Simulation summary

Q: What does r²SCAN+U give for tetragonal BaMoO3 (space group P4/mmm)?
A: The average volume per atom is 13.6 A^3/atom.

Task: estimate the r²SCAN result for a random substitutional alloy of GaN1−xSbx (x = 0.062) (space group P6_3mc).
Answer: average volume per atom 12.2 A^3/atom

Q: What does r²SCAN+rVV10 give for a random substitutional alloy of W(Te1−xSex)2 (x = 0.25) (space group P6_3/mmc)?
A: The average volume per atom is 24.6 A^3/atom.

Q: What does r²SCAN+rVV10 give for Y2NBr2Cl (space group C2/m)?
A: The average volume per atom is 23.7 A^3/atom.

Task: estimate the r²SCAN result for triclinic La4Zr3O12 (space group P1).
Answer: average volume per atom 14.7 A^3/atom

Task: estimate the r²SCAN+rVV10 result for monoclinic CdZn2Te3 (space group Cc).
Answer: average volume per atom 30.1 A^3/atom

Q: What does r²SCAN+rVV10 give for triclinic IrTe2 (space group P-1)?
A: The average volume per atom is 24.3 A^3/atom.
Measurements on IrTe2 (C2) find a volume of 23.77 Å³/atom (100 K, diffraction).

Q: What does r²SCAN give for a random alloy of Ti0.733Zr0.267C (space group Fm-3m)?
A: The average volume per atom is 11.0 A^3/atom.

Task: estimate the r²SCAN result for a random substitutional alloy of SixTa1−xC (x = 0.933) (space group F-43m).
Answer: average volume per atom 10.6 A^3/atom

Q: What does r²SCAN give for a random substitutional alloy of Cu2ZnGe0.5Sn0.5S4 (space group I-42m)?
A: The average volume per atom is 19.2 A^3/atom.

Task: estimate the r²SCAN+rVV10 result for a random alloy of Ge0.875Cu0.125Se (space group Pnma) (remark: The cell didn't keep the structure that is given, since its atoms moved up to 0.9 Å from their sites, so its values are those of a distorted form).
Answer: average volume per atom 23.4 A^3/atom

Q: What does r²SCAN give for orthorhombic Sc3RhC4 (space group Immm)?
A: The average volume per atom is 11.6 A^3/atom.
Experimentally, Sc3RhC4 (C2/m) has a volume of 11.55 Å³/atom (diffraction).

Q: What does r²SCAN give for cubic CaLaPt (space group F-43m)?
A: The average volume per atom is 29.6 A^3/atom.

Q: What does r²SCAN+U give for a random substitutional alloy of (TixAl1−x)2O3 (x = 0.75) (space group P-1)?
A: The average volume per atom is 10.2 A^3/atom.

Task: estimate the r²SCAN result for a random substitutional alloy of AgxCu1−xGaO2 (x = 0.633) (space group R-3m).
Answer: average volume per atom 11.6 A^3/atom

Task: estimate the r²SCAN+rVV10 result for Hf2NbTe2 (space group I4/mmm).
Answer: average volume per atom 24.0 A^3/atom

Q: What does r²SCAN+rVV10 give for orthorhombic KB5O6(OH)4·2H2O (space group Aea2)?
A: The average volume per atom is 10.3 A^3/atom.

Q: What does r²SCAN+rVV10 give for a random alloy of Cd0.875Fe0.125Se (space group P63mc)?
A: The average volume per atom is 27.6 A^3/atom.

Task: estimate the r²SCAN+U result for a random substitutional alloy of MoxSn1−xO2 (x = 0.25) (space group P4_2/mnm).
Answer: average volume per atom 12.0 A^3/atom

Q: What does r²SCAN+rVV10 give for monoclinic C12H10MgO5S (space group C2/c)?
A: The average volume per atom is 10.9 A^3/atom.

Q: What does r²SCAN+rVV10 give for tetragonal TiTaBi (space group P4/nmm)?
A: The average volume per atom is 22.0 A^3/atom.

Task: estimate the r²SCAN+rVV10 result for a random substitutional alloy of PbxCd1−xSe (x = 0.629) (space group Fm-3m).
Answer: average volume per atom 26.6 A^3/atom

Task: estimate the r²SCAN result for monoclinic In7GaO12 (space group C2/c).
Answer: average volume per atom 12.7 A^3/atom

Task: estimate the r²SCAN result for a random substitutional alloy of ScxY1−xN (x = 0.246) (space group Fm-3m).
Answer: average volume per atom 13.9 A^3/atom